a Pourbaix diagram (r2SCAN+U, with tabulated energies of ions and oxides) predicts that Cu2CoO4 (copper cobalt oxide) (space group Fd-3m) (pH: 13) has a driving force to decompose in water at pH 13 and 1.6 V of 0.00 eV per atom, a share of its atoms other than O and H that dissolve or leave as gas at pH 13 and 1.6 V of 0.0 % and a volume of the solids with oxygen that it turns into at pH 13 and 1.6 V, over its own of 0.0.